DFT (LDA) predicts that rock salt tantalum monocarbide has a volume of 11 Å³ per atom. As measured, TaC (Fm-3m) has a volume of 11.04 Å³/atom (diffraction). DFT-PBEsol predicts that α-cobalt [P6₃/mmc, #194] has a volume of 10 Å³ per atom. Experimentally, it has a volume of 11.08 Å³/atom (diffraction). DFT-r2SCAN gives SnTi₂PbO₆ [R32, #155] a calculated smallest direct gap of 1.351 eV. PET-MAD-S 1.6 (machine-learned potential) predicts that YLuO3 [P-3m1] (+0.5% biaxial strain in the (0001) plane) has a volume of 13 Å³ per atom. DFT-PBE gives SnLu₂SrO₆ [R32, #155] a volume of 15 Å³ per atom. DFT-PBE predicts that NaMn7O7F [P3m1] (-1.6% uniaxial strain along [0001]) (remark: not the ground state) has a volume of 14 Å³ per atom. PBE+U predicts that TlV₂O₅ [Pmn2₁, #31] has a largest spin moment on one atom of 1.010 μB. DFT-PBE gives SiGe₅N₈ [Pm, #6] (+2% biaxial strain in the (001) plane) a mean in-plane stress, positive in tension of 6.601 GPa. GFN1-xTB (tight binding) predicts that Al₅Ga₂P₂As₅ [R3m, #160] (-4.5% uniaxial strain along [1-100]) has a volume of 22 Å³ per atom. HSE06@PBE predicts that GeSi₄C₅ [Cm, #8] (+3% uniaxial strain along [010]) has a calculated band gap of 2.1 eV. DFT-PBEsol predicts that defect chalcopyrite Al₂HgSe₄ [I4̄, #82] (+1.5% biaxial strain in the (110) plane) has a lattice constant c of 10.94 Å, a density of 5.232 g/cm³, a mean distance to the nearest neighbour of 2.449 Å, a shortest distance from Se to its first shell of neighbours of 2.410 Å, a longest distance from Se to its first shell of neighbours of 2.672 Å and a strain normal to the (110) plane of -0.945 %. As measured, Al2HgSe4 (spinel, Fd-3m) has a density of 6.06 g/cm³ (metastable high-pressure phase, X-ray density). As measured, unstrained Al2HgSe4 (defect chalcopyrite, I-4) has a = 5.708, c = 10.74 Å (298 K). PET-OMat-S (machine-learned potential) gives Ca3PCl3 [Pm-3m] a formation energy of -2.1 eV per atom. DFT-PBE predicts that B2 CoGa [Pm-3m] (+2% biaxial strain in the (110) plane) has a volume of 12 Å³ per atom. Experimentally, unstrained CoGa (Pm-3m) has a volume of 11.98 Å³/atom (diffraction). MACE-MPA-0 (machine-learned potential) gives In₄ZnCdO₈ [F4̄3m, #216] a lowest optical phonon at the zone centre (negative if imaginary) of 76.33 cm⁻¹. DFT-PBEsol gives MoVTaO₈ [P1, #1] (P1 order with 80% unlike pairs) an energy relative to the Cm order of 2.687 meV/atom. DFT-r2SCAN predicts that Al₂LaYO₆ [P3̄m1, #164] has a formation energy of -3.5 eV per atom. RPBE gives an atomically thin sheet of CdBr₂ (cadmium(II) bromide) a calculated band gap of 3.2 eV. PET-OMAD-S (machine-learned potential) gives Al₂LaN₃ [P3̄m1, #164] an elastic constant C44 of 69.49 GPa. HSE06@PBE gives SnGeSiO6 [P2] a calculated smallest direct gap of 4.557 eV. DFT-r2SCAN predicts that an atomically thin sheet of Bi₂MnTe₄ has a lattice constant a of 4.331 Å, a mean distance to the nearest neighbour of 3.000 Å and a height between the outermost atoms of 10.88 Å. DFT-r2SCAN predicts that Ruddlesden-Popper Sr2SnO4 [I4/mmm] (-0.8% biaxial strain in the (110) plane) has an energy relative to the unstrained cell of 1.661 meV/atom and a mean in-plane stress, positive in tension of -2.019 GPa. PBEsol+D3(BJ) predicts that body-centered cubic lithium metal has a volume of 19 Å³ per atom. In the lab, Li (Im-3m) shows a volume of 21.61 Å³/atom (293 K, diffraction). PBE+D3(BJ) predicts that Sn₃Ge₃N₈ [R3̄m, #166] (+1.5% biaxial strain in the (0001) plane) has a calculated smallest direct gap of 0.903 eV. PET-MAD-S 1.6 (machine-learned potential) gives ZnBeSeTe [P3m1, #156] a volume of 23 Å³ per atom. DFT-PBEsol predicts that Ta₃Ge₄Si₂ [C2, #5] has a density of states within about 0.2 eV of the Fermi level of 0.393 states/eV per atom. DFT-PBE gives niccolite (nickel arsenide) (on the lattice of MnAs) a density of states within about 0.2 eV of the Fermi level of 0.555 states/eV per atom, a mean Fermi velocity of 5.675 10⁵ m/s and a largest spin moment on one atom of 0.000 μB. DFT-PBEsol predicts that Ga₃PdSr [Cmcm, #63] (+2% uniaxial strain along [100]) has a volume of 20 Å³ per atom. optB88-vdW predicts that InScYN₃ [P3m1, #156] has a calculated smallest direct gap of 2.069 eV. rev-vdW-DF2 predicts that Ge3Cl8 [P21/c] (-0.8% uniaxial strain along [010]) has a calculated band gap of 1.5 eV. PET-MAD-S 1.6 (machine-learned potential) gives SrSiSb [R3, #146] (at 1 GPa) a volume of 29 Å³ per atom. DFT-PBEsol gives MgScGaO4 [R3m] (+0.5% uniaxial strain along [0001]) a mean transverse strain of -0.146 %. DFT-PBE predicts that PbNi₂BaSi [I4mm, #107] (on the lattice of BaNi2GeSi) has a density of states within about 0.2 eV of the Fermi level of 0.701 states/eV per atom.